Computed values

With r²SCAN+rVV10, we obtain for tetragonal Ba2Zn3Ga5 [P-4m2, tetragonal] a cell volume per atom of 22 A^3/atom.
Calculations on orthorhombic Sc2Ti3Ge4 [Pnma, orthorhombic] with DFT (r2SCAN) yield a cell volume per atom of 17 A^3/atom.
With r²SCAN+rVV10, we obtain for trigonal Cu3NiTe8 [P-3m1, trigonal] a cell volume per atom of 23 A^3/atom.
Calculations on Bi2O2(C4O4) [C2/m] with r²SCAN+rVV10 yield a cell volume per atom of 14 A^3/atom.
Calculations on hexagonal RuBe3 [P63/mmc, hexagonal] with DFT (r2SCAN) yield a cell volume per atom of 9 A^3/atom.
Calculations on triclinic Bi8Ga14TiRuO36 [P1, triclinic] with r²SCANh yield a cell volume per atom of 13 A^3/atom.
With DFT (r2SCAN), we obtain for RbSrAuTe [P4/mmm] a cell volume per atom of 39 A^3/atom.
Calculations on trigonal CsNb12C8Se8 [P-3m1, trigonal] with DFT (r2SCAN) yield a cell volume per atom of 19 A^3/atom.
Calculations on rhombohedral tin sesquioxide (Sn2O3) [R-3, rhombohedral] with r²SCAN+rVV10 yield a cell volume per atom of 17 A^3/atom.
With r²SCAN+rVV10, we obtain for triclinic GdBi17As6Te17S [P1, triclinic] a cell volume per atom of 33 A^3/atom.
With hybrid DFT (HSE06), we obtain for triclinic Al15Ti8IrO40 [P1, triclinic] a cell volume per atom of 10 A^3/atom.
Calculations on PdAsS [P213] with DFT (r2SCAN) yield a cell volume per atom of 18 A^3/atom. Measurements on it find a volume of 17.56 Å³/atom (diffraction).
With DFT (r2SCAN), we obtain for rhombohedral V2B5 [R-3m, rhombohedral] a cell volume per atom of 8 A^3/atom.
With DFT (r2SCAN), we obtain for triclinic Hf7ZrO16 [P-1, triclinic] a cell volume per atom of 12 A^3/atom.
With DFT (r2SCAN), we obtain for hexagonal Pt3B [P6322, hexagonal] a cell volume per atom of 14 A^3/atom.
With DFT (r2SCAN), we obtain for Ti2ReSi [Fm-3m] a cell volume per atom of 15 A^3/atom.
Calculations on hexagonal AlNbN2 [P63mc, hexagonal] with DFT (r2SCAN) yield a cell volume per atom of 11 A^3/atom.
With DFT (r2SCAN), we obtain for ZnAl4 [R-3m] a cell volume per atom of 16 A^3/atom.
Calculations on Al2O3 [P-1] with DFT (r2SCAN) yield a cell volume per atom of 9 A^3/atom. Experimentally, Al2O3 (R-3c) has a volume of 8.50 Å³/atom (diffraction).
Calculations on tetragonal SnGe6Si [I-42m, tetragonal] with HSEsol yield a cell volume per atom of 23 A^3/atom.
With r²SCAN+rVV10, we obtain for monoclinic La12CoNi9Ir2Al12 [Pm, monoclinic] a cell volume per atom of 20 A^3/atom.
With r²SCANh, we obtain for Lu15Bi16RhO48 [R3] a cell volume per atom of 15 A^3/atom.
Calculations on rhombohedral Ta2BSe2 [R-3m, rhombohedral] with r²SCAN+rVV10 yield a cell volume per atom of 17 A^3/atom.
Calculations on tetragonal GeSi7 [I-42m, tetragonal] with DFT (r2SCAN) yield a cell volume per atom of 20 A^3/atom.